Simulation summary

Q: What does r2SCAN give for NbRhAs2 (Pnma, no. 62)?
A: The cell parameter a is 5.704 Å, the b lattice parameter is 3.560 Å and the c lattice constant is 12.85 Å.

Q: What does PBEsol give for the point defect S_Se (4-fold site) in Rh4InSe8 (I-4m2, no. 119) (1 in 16)?
A: The density of electronic states g(E) within roughly 0.4 eV on either side of the Fermi level is 0.538 states/eV per atom.

Task: estimate the r2SCAN result for Y substituting for Ba in Ba2CuO3 (Immm) (25% Y).
Answer: cell parameter a 3.650 Å, b lattice parameter 4.113 Å, c lattice constant 13.35 Å, mean distance between the dopant and its 7 nearest neighbours 2.516 Å and atomic volume change ΔΩ/Ω0 -1.916 %

Q: What does PBEsol give for the point defect Ti_Ta (site 1 of 2) in Ta2NbVO10 (Amm2, no. 38) (1 in 4)?
A: The theoretical max. energy gap near EF is 1.809 eV and the theoretical HOMO-LUMO energy gap ΔEHL is 0.000 eV.

Task: estimate the PBEsol result for the (11-20) surface of Hf4AuGaN2 (P-6m2) (6.4 Å film).
Answer: surface energy per unit area 2.09 J/m2

Q: What does HSE06 give for Ni substituting for Pt (next to 8 Pt and 4 Sc) in ScPt5Pd2 (C2/m) (1 in 20) (remark: doubtful)?
A: The energy of substitution is -0.20 eV.

Task: estimate the AM05 result for the (001) surface of Rh6Zn5B (Immm) (18.4 Å film) (remark: doubtful: it includes the strain energy of another functional's geometry).
Answer: surface energy per unit area 2.10 J/m2

Q: What does PBEsol give for cesium nickel fluoride (R3m, no. 160)?
A: The largest atomic spin magnetic moment is 1.643 μB.
In experiments on CsNiF3 (P63/mmc), the ordered moment is 2.26 μB (for Ni, neutron diffraction).

Task: estimate the HSE06 result for the neutral point defect V_Si (next to 4 Mo, 6 Si and 2 W) in W2TiMoSi4 (Pmm2, no. 25) (32-atom cell).
Answer: density of electronic states g(E) within roughly 0.4 eV on either side of the Fermi level 0.379 states/eV per atom

Task: estimate the GW (G0W0@r²SCAN) result for B-vanadium pentoxide (C2/c, no. 15).
Answer: theoretical max. energy gap near EF 2.503 eV and theoretical HOMO-LUMO energy gap ΔEHL 2.503 eV
Experimentally, V2O5 (phase not stated) has an optical gap of 2.2 eV (undoped).

Q: What does HSE06 give for the point defect As_Te (site 4 of 4) in Pb4SnSTe4 (Cm, no. 8) (1 in 12) (remark: doubtful: it includes the strain energy of another functional's geometry)?
A: The energy of substitution is 1.09 eV.

Q: What does LDA give for the neutral point defect V_Y (site 2 of 3) in Y5SiSe5 (P-1, no. 2) (33-atom cell)?
A: The density of electronic states g(E) within roughly 0.4 eV on either side of the Fermi level is 0.142 states/eV per atom.